Computed values

crystal, space group, theory, result, measured
RbNbO3, R3m, r²SCAN, static dielectric constant ε0 19.8, "RbNbO3 (Amm2): static permittivity = 76 (powder, 200 K, dielectric measurement)"
Rb3AuPb4H2, P-4m2, HSE06, calculated energy band gap 0.07 eV, -